Relaxed structures from a DFT study of interstitial P in InSb (F-43m)

They can include metastable forms and reference structures, such as a clean host or a free molecule. Learned potentials proposed many of the starting structures, and made any amorphous part.

A periodic cell (In27PSb27, charge +1), relaxed in r2SCAN+rVV10 with forces of up to 0.11 eV/Å left:
55
Lattice="9.7811 0 -9.7811 0 9.7811 -9.7811 9.7811 9.7811 0" pbc="T T T"
Sb 11.338 11.481 -17.997
Sb 14.819 14.727 -17.721
Sb 17.879 17.756 -17.689
In 12.988 9.895 -16.314
In 9.763 6.349 -16.053
In 16.491 13.145 -16.05
Sb 11.356 8.248 -14.694
Sb 14.637 11.488 -14.669
Sb 14.871 17.736 -14.668
Sb 8.109 11.439 -14.643
Sb 11.381 14.708 -14.627
Sb 18.313 14.352 -14.247
In 13.208 19.439 -13.276
In 12.993 6.628 -13.08
In 16.204 9.794 -13.054
In 6.722 6.328 -12.999
In 9.752 9.822 -12.999
In 13.012 13.061 -12.997
Sb 11.342 5.026 -11.421
Sb 8.063 8.236 -11.399
Sb 14.628 8.162 -11.376
Sb 11.378 11.442 -11.378
Sb 4.775 11.479 -11.416
Sb 8.121 14.71 -11.365
Sb 14.624 14.726 -11.398
Sb 11.389 18.021 -11.369
Sb 17.811 11.34 -11.315
P 2.333 10.704 -10.671
In 9.672 6.612 -9.763
In 12.993 9.794 -9.762
In 6.449 9.883 -9.764
In 16.209 13.079 -9.761
In 13.079 3.661 -9.67
In 3.249 6.586 -9.736
In 16.266 6.564 -9.74
In 9.761 13.064 -9.742
In 19.257 9.681 -9.581
Sb 8.054 4.951 -8.165
Sb 11.387 8.145 -8.136
Sb 4.834 8.256 -8.14
Sb 14.636 11.404 -8.136
Sb 8.093 11.484 -8.12
Sb 11.368 14.73 -8.139
In 9.712 9.784 -6.564
In 13.009 13.077 -6.562
In 6.487 0.014 -6.496
In 9.649 3.389 -6.47
In 6.431 6.584 -6.54
In 13.015 6.553 -6.48
Sb 11.484 11.304 -4.971
Sb 4.8 4.957 -4.921
Sb 8.066 8.202 -4.914
In 6.504 3.402 -3.331
In 9.677 6.581 -3.291
In 0.68 2.52 -2.559

A periodic cell (In27PSb27, atomic moments summing to 0.5 μB), relaxed in r2SCAN+rVV10 with forces of up to 0.21 eV/Å left:
55
Lattice="9.7811 0 -9.7811 0 9.7811 -9.7811 9.7811 9.7811 0" pbc="T T T"
In 19.258 19.236 -19.437
Sb 10.997 11.238 -17.786
Sb 14.707 14.608 -17.792
Sb 17.792 17.637 -17.733
In 12.974 9.888 -16.291
In 16.282 19.53 -16.291
In 9.738 6.345 -16.073
In 16.482 13.153 -16.07
Sb 8.198 11.416 -14.752
Sb 11.381 8.201 -14.702
Sb 14.664 11.456 -14.663
Sb 11.423 14.704 -14.663
Sb 14.805 17.793 -14.648
Sb 18.288 14.377 -14.238
In 16.25 9.761 -13.056
In 13.149 19.417 -13.114
In 6.689 6.376 -13.045
In 9.791 9.814 -13.028
In 13.038 13.057 -13.014
In 9.771 16.305 -13.024
Sb 11.157 5.148 -11.638
Sb 4.871 11.506 -11.539
Sb 14.632 8.154 -11.369
Sb 8.036 8.291 -11.437
Sb 11.389 11.452 -11.389
Sb 8.13 14.669 -11.404
Sb 14.644 14.727 -11.404
Sb 11.357 17.96 -11.398
Sb 17.81 11.28 -11.244
P 2.446 11.175 -10.243
In 13.049 3.844 -9.997
In 16.203 6.439 -9.776
In 9.678 6.717 -9.79
In 13.01 9.819 -9.758
In 6.454 9.955 -9.784
In 12.986 16.336 -9.766
In 9.765 13.068 -9.737
In 16.208 13.068 -9.743
Sb 8.046 5.024 -8.221
Sb 4.785 8.301 -8.211
Sb 11.394 8.194 -8.114
Sb 14.632 11.416 -8.089
Sb 8.132 11.47 -8.089
Sb 11.385 14.698 -8.104
In 6.421 6.671 -6.598
In 3.232 3.296 -6.467
In 9.65 3.49 -6.52
In 13.046 6.559 -6.52
In 9.742 9.812 -6.468
Sb 4.909 4.956 -4.933
Sb 8.118 8.14 -4.882
Sb 11.477 11.34 -4.827
In 6.604 3.306 -3.389
In 3.282 6.619 -3.349
In 0.771 2.417 -2.288

A periodic cell (In27PSb27, charge -1), relaxed in r2SCAN+rVV10 with forces of up to 0.11 eV/Å left:
55
Lattice="9.7811 0 -9.7811 0 9.7811 -9.7811 9.7811 9.7811 0" pbc="T T T"
In 15.845 15.895 -19.503
Sb 11.417 11.442 -17.834
Sb 14.323 14.403 -17.776
Sb 17.563 17.336 -17.78
In 16.351 19.446 -16.371
In 9.904 13.174 -16.168
In 12.843 16.186 -16.144
Sb 17.935 14.809 -14.855
Sb 8.186 11.363 -14.775
Sb 14.655 17.895 -14.768
Sb 11.467 8.168 -14.725
Sb 14.659 11.488 -14.659
Sb 11.101 14.946 -14.34
In 12.935 13.175 -13.166
In 9.799 9.781 -13.083
In 16.298 16.323 -13.097
Sb 18.142 11.542 -11.683
Sb 11.393 4.859 -11.475
Sb 8.191 8.12 -11.457
Sb 14.711 8.088 -11.458
Sb 4.918 11.356 -11.468
Sb 11.456 11.406 -11.47
Sb 14.756 14.597 -11.484
Sb 11.633 17.908 -11.524
Sb 7.972 14.518 -11.282
P 17.753 8.895 -10.076
In 6.721 3.222 -9.932
In 13.075 9.728 -9.855
In 3.428 6.501 -9.844
In 9.803 6.494 -9.787
In 6.579 9.762 -9.816
In 9.812 12.976 -9.788
Sb 14.86 11.316 -8.333
Sb 11.549 14.615 -8.274
Sb 11.462 8.114 -8.171
Sb 8.198 4.85 -8.149
Sb 4.99 8.132 -8.144
Sb 8.202 11.348 -8.129
In 13.235 12.958 -6.705
In 0.206 6.495 -6.643
In 6.548 13.02 -6.556
In 6.604 6.495 -6.479
In 9.853 9.72 -6.492
In 3.361 9.793 -6.544
Sb 11.509 11.473 -5.034
Sb 4.888 4.862 -4.942
Sb 8.215 8.122 -4.803
In 9.819 13.204 -3.556
In 6.528 3.192 -3.373
In 13.107 9.804 -3.417
In 3.264 6.5 -3.276
In 6.537 9.849 -3.315
In 8.967 7.289 -2.153
In 0.402 0.233 -0.244
In 3.163 3.116 -0.105

A periodic cell (In64PSb64, charge -1), relaxed in r2SCAN+rVV10:
129
Lattice="-13.0415 0 13.0415 0 13.0415 13.0415 -13.0415 13.0415 0" pbc="T T T"
In -6.496 6.495 0.001
In -9.856 13.008 3.25
In -6.519 3.213 3.304
In -9.757 6.475 3.291
Sb -4.843 4.882 4.849
Sb -8.112 8.18 4.833
Sb -14.606 14.639 4.819
Sb -11.399 11.352 4.919
In -6.479 6.541 6.445
In -16.214 16.276 6.424
In -9.741 9.759 6.508
In -13.023 13.015 6.513
In -9.782 3.242 6.601
Sb -17.788 14.609 8.013
Sb -8.065 4.908 8.099
Sb -4.866 8.134 8.135
Sb -11.427 8.155 8.06
Sb -14.637 11.376 8.143
Sb -11.383 14.645 8.14
Sb -14.638 17.897 8.118
Sb -8.116 11.38 8.154
In -9.71 6.617 9.631
In -19.326 16.314 9.571
In -16.253 19.545 9.748
In -19.462 9.692 9.818
In -6.49 9.749 9.791
In -12.995 9.754 9.775
In -22.689 12.992 9.775
In -16.257 13.013 9.769
In -9.747 13.019 9.775
In -13.007 16.282 9.77
In -6.47 16.261 9.801
In -12.203 2.454 10.886
Sb -20.993 14.808 11.186
Sb -11.372 5.12 11.313
Sb -8.122 8.121 11.413
Sb -14.697 8.176 11.376
Sb -17.925 11.442 11.416
Sb -11.378 11.396 11.411
Sb -4.864 11.38 11.41
Sb -8.117 14.636 11.422
Sb -14.635 14.652 11.405
Sb -17.87 17.917 11.379
Sb -11.378 17.903 11.416
Sb -14.624 21.141 11.394
In -9.468 3.663 12.788
P -23.668 14.51 12.777
In -13.027 6.62 13.018
In -16.28 9.819 13.033
In -9.745 9.766 13.04
In -13.005 13.027 13.046
In -19.582 13.145 12.963
In -16.259 16.291 13.038
In -19.555 19.482 13.024
In -16.394 22.64 12.992
In -9.796 22.818 13.035
In -6.496 12.996 13.056
In -9.746 16.271 13.051
In -3.295 16.279 13.07
In -13.019 19.517 13.06
In -13.414 25.648 13.109
Sb -14.684 4.951 14.597
Sb -17.943 8.197 14.644
Sb -21.222 11.497 14.593
Sb -11.382 8.175 14.701
Sb -14.631 11.411 14.693
Sb -8.117 11.371 14.698
Sb -17.878 14.641 14.661
Sb -11.37 14.642 14.689
Sb -4.89 14.626 14.712
Sb -14.624 17.88 14.704
Sb -8.116 17.897 14.691
Sb -17.956 21.066 14.683
Sb -11.373 21.144 14.683
Sb -21.071 17.922 14.796
Sb -14.872 24.079 14.838
Sb -24.982 14.264 14.873
In -19.584 9.868 16.23
In -13.085 3.364 16.263
In -16.307 6.558 16.257
In -13 9.801 16.345
In -9.748 13.008 16.326
In -16.241 13.056 16.336
In -16.279 19.492 16.334
In -22.789 19.571 16.308
In -19.525 22.761 16.308
In -16.298 26.014 16.319
In -19.463 16.213 16.374
In -12.987 16.254 16.354
In -13.002 22.665 16.41
Sb -14.658 8.142 17.92
Sb -17.917 11.415 17.914
Sb -21.213 14.619 17.911
Sb -24.414 17.913 17.911
Sb -11.388 11.431 17.996
Sb -8.157 14.644 17.991
Sb -14.649 14.686 18.005
Sb -17.858 17.866 18.01
Sb -11.396 17.915 17.993
Sb -14.634 21.045 18.034
Sb -21.158 21.164 17.964
Sb -17.915 24.391 17.959
In -16.293 9.775 19.545
In -26.062 19.538 19.532
In -19.544 13.034 19.561
In -22.791 16.28 19.557
In -19.515 19.525 19.581
In -22.792 22.799 19.579
In -16.271 22.753 19.58
In -19.553 26.016 19.572
In -13.023 13.061 19.652
In -16.136 16.412 19.726
In -13.124 19.354 19.743
Sb -14.637 11.349 21.205
Sb -17.893 14.675 21.162
Sb -21.155 17.889 21.204
Sb -24.424 21.142 21.176
Sb -17.842 21.093 21.234
Sb -21.101 24.341 21.226
Sb -11.37 14.645 21.325
Sb -14.326 17.576 21.568
In -16.126 19.406 22.743
In -16.299 12.998 22.77
In -22.787 19.531 22.821
In -26.008 22.779 22.835
Sb -17.891 17.934 24.44
Sb -21.181 21.172 24.471
Sb -24.46 24.461 24.464
Sb -14.757 14.523 24.573

A periodic cell (In64PSb64, charge -1), relaxed in r2SCAN+rVV10:
129
Lattice="-13.0415 0 13.0415 0 13.0415 13.0415 -13.0415 13.0415 0" pbc="T T T"
In -3.325 0.083 3.337
In -6.495 3.299 3.28
In -0.049 3.255 3.277
In -9.731 6.549 3.3
In -3.285 6.548 3.31
In -13.006 9.789 3.265
In -6.517 9.798 3.281
In -9.811 13.056 3.256
Sb -11.409 11.422 4.916
Sb -4.863 4.885 4.957
Sb -8.101 8.163 4.952
Sb -14.707 14.722 4.966
In -16.304 9.798 6.519
In -9.767 9.801 6.538
In -6.567 13.034 6.525
In -13.047 13.061 6.535
In -9.822 16.312 6.53
In -6.473 6.527 6.607
In -3.251 9.761 6.597
In -16.18 16.44 6.68
In -13.241 19.447 6.685
Sb -8.191 4.899 8.146
Sb -11.431 8.16 8.124
Sb -17.912 14.674 8.106
Sb -14.686 11.429 8.161
Sb -8.218 11.477 8.192
Sb -11.475 14.732 8.179
Sb -4.86 8.143 8.287
Sb -15.003 18.234 8.498
In -6.545 3.232 9.709
In -13.177 16.447 9.668
In -16.306 6.538 9.767
In -9.805 6.556 9.784
In -13.039 9.796 9.773
In -6.518 9.879 9.773
In -16.316 13.072 9.8
In -9.838 13.119 9.813
In -4.051 7.331 10.922
Sb -4.736 11.626 11.176
Sb -11.446 4.911 11.394
Sb -8.133 8.12 11.406
Sb -14.675 8.166 11.407
Sb -17.943 11.421 11.415
Sb -11.416 11.413 11.428
Sb -21.204 14.672 11.401
Sb -14.653 14.708 11.391
Sb -8.11 14.679 11.412
Sb -11.397 17.899 11.367
Sb -14.459 21.275 11.365
Sb -18.092 17.82 11.535
P -5.061 8.895 12.817
In -2.902 10.125 12.827
In -6.402 13.02 12.949
In -9.942 3.137 12.988
In -16.296 3.282 13.028
In -19.561 6.537 13.043
In -9.768 9.744 13.017
In -22.82 9.804 13.035
In -16.306 9.794 13.048
In -0.067 13.024 13.009
In -13.055 13.058 13.035
In -9.745 16.318 13.019
In -12.943 19.573 13.013
In -13.071 6.519 13.055
In -19.58 13.049 13.05
In -16.306 16.262 13.068
In -20.015 19.158 13.105
Sb -8.049 11.37 14.568
Sb -11.358 14.656 14.638
Sb -14.605 17.923 14.602
Sb -14.705 4.912 14.696
Sb -17.935 8.166 14.681
Sb -11.442 8.167 14.672
Sb -21.202 11.424 14.689
Sb -14.688 11.432 14.685
Sb -24.561 14.615 14.671
Sb -17.954 14.66 14.708
Sb -4.897 14.704 14.657
Sb -8.14 17.951 14.683
Sb -11.364 21.202 14.695
Sb -14.653 24.567 14.806
Sb -21.558 17.699 14.854
Sb -18.376 20.627 14.893
In -9.682 13.003 16.208
In -13.069 9.786 16.318
In -16.327 13.027 16.342
In -19.595 16.297 16.325
In -12.986 16.296 16.253
In -16.199 19.516 16.267
In -19.605 22.74 16.288
In -9.948 6.529 16.413
Sb -11.366 11.434 17.858
Sb -21.231 14.671 17.948
Sb -14.659 14.71 17.883
Sb -8.132 14.66 17.898
Sb -11.395 17.935 17.916
Sb -17.941 17.985 17.879
Sb -14.672 21.217 17.912
Sb -17.968 24.407 17.902
Sb -14.667 8.148 17.982
Sb -17.935 11.391 17.995
Sb -24.594 17.926 18.032
Sb -21.254 21.186 17.951
In -9.81 9.796 19.55
In -12.998 13.073 19.471
In -9.768 16.286 19.532
In -16.297 16.374 19.467
In -19.58 19.571 19.549
In -13.043 19.565 19.529
In -19.563 26.066 19.549
Sb -17.989 14.81 21.045
Sb -14.633 11.49 21.121
Sb -24.464 21.16 21.103
Sb -11.408 14.678 21.17
Sb -21.222 17.963 21.181
Sb -14.683 17.951 21.163
Sb -17.945 21.206 21.178
Sb -21.216 24.459 21.186
In -16.271 13.267 22.584
In -12.961 9.827 22.675
In -9.799 13.044 22.826
In -19.581 16.342 22.799
In -13.039 16.325 22.787
In -22.849 19.599 22.815
In -19.574 22.838 22.814
Sb -14.676 14.712 24.409
Sb -17.936 17.952 24.441
Sb -21.195 21.206 24.449
Sb -24.473 24.455 24.442

A periodic cell (In27PSb27, atomic moments summing to 0.5 μB), relaxed in r2SCAN+rVV10 with forces of up to 0.24 eV/Å left:
55
Lattice="9.7811 0 -9.7811 0 9.7811 -9.7811 9.7811 9.7811 0" pbc="T T T"
Sb 11.445 11.441 -17.811
Sb 14.447 14.47 -17.842
Sb 17.472 17.682 -17.785
In 16.299 13.03 -16.283
Sb 17.968 14.7 -14.752
Sb 14.747 17.887 -14.793
Sb 11.399 8.161 -14.73
Sb 8.119 11.421 -14.677
Sb 14.708 11.411 -14.608
Sb 11.306 14.739 -14.559
In 9.776 9.783 -13.079
In 13.016 13.068 -13.075
In 16.338 16.291 -13.089
In 16.314 9.783 -12.952
Sb 11.824 17.869 -11.647
Sb 11.365 4.855 -11.459
Sb 14.789 14.576 -11.466
Sb 8.161 8.14 -11.445
Sb 14.59 8.106 -11.426
Sb 18.086 11.325 -11.368
Sb 4.905 11.406 -11.435
Sb 11.39 11.421 -11.444
Sb 8.067 14.677 -11.339
In 0.676 9.789 -9.954
In 3.449 6.459 -9.828
In 9.772 6.497 -9.803
In 12.978 9.746 -9.815
In 6.555 9.785 -9.805
In 9.761 13.031 -9.8
In 16.405 12.965 -9.811
In 15.956 6.282 -9.746
Sb 14.591 11.463 -8.254
Sb 11.4 14.751 -8.271
Sb 8.137 4.891 -8.155
Sb 11.379 8.123 -8.156
Sb 4.953 8.152 -8.151
Sb 8.152 11.412 -8.146
In 6.421 0.145 -6.562
In 13.002 13.131 -6.603
In 9.77 16.364 -6.625
In 9.746 3.322 -6.463
In 6.555 6.534 -6.482
In 12.95 6.486 -6.476
In 3.352 9.778 -6.485
In 9.784 9.775 -6.523
Sb 11.435 11.443 -4.965
Sb 4.871 4.895 -4.915
Sb 8.154 8.186 -4.849
In 3.448 0.071 -3.485
In 6.514 3.295 -3.264
In 3.201 6.503 -3.299
In 9.743 13.03 -3.341
In 9.69 6.663 -3.045
P 8.373 8.572 -0.505
In 3.167 3.178 -0.067

A periodic cell (In64PSb64, atomic moments summing to 0.5 μB), relaxed in r2SCAN+rVV10 with forces of up to 0.13 eV/Å left:
129
Lattice="-13.0415 0 13.0415 0 13.0415 13.0415 -13.0415 13.0415 0" pbc="T T T"
In -3.311 0.032 3.281
In -6.503 3.273 3.285
In -9.735 6.523 3.278
In -3.27 6.516 3.279
In -12.948 9.755 3.299
In -9.765 13.025 3.268
In -13.054 16.283 3.273
Sb -4.869 4.882 4.928
Sb -8.105 8.145 4.916
Sb -11.357 11.395 4.939
Sb -14.671 14.656 4.914
In -6.521 0.01 6.522
In -3.243 9.765 6.539
In -13.029 13.022 6.531
In -9.782 16.285 6.527
In -6.493 6.511 6.567
In -9.733 9.758 6.564
In -6.54 12.986 6.55
In -16.257 16.311 6.559
In -13.099 19.525 6.567
Sb -11.436 8.143 8.13
Sb -17.93 14.679 8.147
Sb -8.166 4.894 8.158
Sb -4.879 8.166 8.197
Sb -14.684 11.412 8.152
Sb -8.126 11.372 8.229
Sb -11.419 14.671 8.163
Sb -14.744 17.983 8.253
In -9.747 0.024 9.768
In -6.496 3.284 9.77
In -9.816 6.529 9.775
In -19.55 9.79 9.765
In -13.051 9.777 9.773
In -16.313 13.048 9.787
In -9.787 13.035 9.788
In -13.049 16.325 9.774
In -6.462 9.773 9.889
In -16.341 19.672 9.953
Sb -14.331 21.204 11.215
Sb -11.43 4.885 11.406
Sb -14.672 8.138 11.404
Sb -8.185 8.112 11.427
Sb -17.93 11.409 11.416
Sb -11.425 11.406 11.411
Sb -4.745 11.432 11.42
Sb -8.099 14.634 11.393
Sb -21.168 14.684 11.4
Sb -14.672 14.679 11.404
Sb -11.34 17.889 11.4
Sb -17.98 17.941 11.479
P -4.75 8.567 12.656
In -15.73 22.949 12.863
In -9.903 3.133 13.002
In -16.28 3.258 13.034
In -13.059 6.5 13.049
In -22.784 9.778 13.025
In -16.3 9.767 13.035
In -9.807 9.753 13.034
In -19.564 13.042 13.042
In -13.057 13.036 13.036
In -6.444 13.016 13.012
In -0.006 13.019 13.01
In -16.318 16.287 13.037
In -9.709 16.264 13.032
In -12.936 19.548 13.012
In -6.84 6.252 13.087
Sb -8.174 11.445 14.608
Sb -11.419 14.695 14.636
Sb -14.671 17.978 14.597
Sb -14.68 4.881 14.692
Sb -17.926 8.14 14.67
Sb -11.431 8.14 14.678
Sb -21.177 11.405 14.677
Sb -14.678 11.4 14.673
Sb -24.504 14.603 14.692
Sb -17.933 14.66 14.682
Sb -4.892 14.693 14.663
Sb -8.126 17.93 14.677
Sb -11.351 21.187 14.674
Sb -21.418 17.711 14.766
Sb -14.576 24.515 14.795
Sb -18.402 20.865 14.929
In -13.043 16.354 16.247
In -9.846 6.498 16.331
In -19.54 9.776 16.307
In -13.045 9.778 16.311
In -16.304 13.026 16.309
In -9.792 13.068 16.26
In -19.569 16.261 16.327
In -16.285 19.564 16.27
In -6.65 9.874 16.358
Sb -14.667 8.14 17.941
Sb -11.389 11.419 17.902
Sb -14.648 14.693 17.878
Sb -8.15 14.668 17.917
Sb -17.913 17.924 17.903
Sb -11.401 17.936 17.914
Sb -21.199 21.157 17.929
Sb -14.668 21.201 17.903
Sb -17.937 24.445 17.938
Sb -17.92 11.397 17.953
Sb -21.188 14.636 17.965
Sb -24.498 17.907 17.976
In -9.741 9.785 19.506
In -13.027 13.063 19.511
In -16.295 16.292 19.515
In -19.534 19.541 19.548
In -13.057 19.551 19.533
In -9.775 16.302 19.55
In -16.292 22.812 19.556
Sb -17.935 14.679 21.136
Sb -24.364 21.152 21.087
Sb -14.643 11.442 21.152
Sb -11.405 14.67 21.175
Sb -21.171 17.919 21.175
Sb -14.681 17.921 21.163
Sb -17.925 21.189 21.18
Sb -21.186 24.452 21.175
In -12.835 9.86 22.624
In -16.284 13.095 22.76
In -19.541 16.288 22.798
In -13.035 16.307 22.795
In -22.794 19.555 22.809
In -16.296 19.551 22.807
Sb -14.655 14.678 24.434
Sb -17.918 17.917 24.44
Sb -21.164 21.185 24.437
Sb -24.403 24.47 24.44
In -19.542 19.548 26.072
